{"formula": "Cr3Si-type Nb3Si", "case": "(001) plane strained biaxially by +2%", "xc": "DFT-r2SCAN", "mean atomic volume [Å³/atom]": 17.0, "observed": "unstrained Nb3Si (Pm-3m): volume 18.79 Å³/atom (diffraction)"}
{"formula": "Ba3TiZr2O9", "sg": "P-3m1", "xc": "DFT-PBEsol", "mean atomic volume [Å³/atom]": 13.9}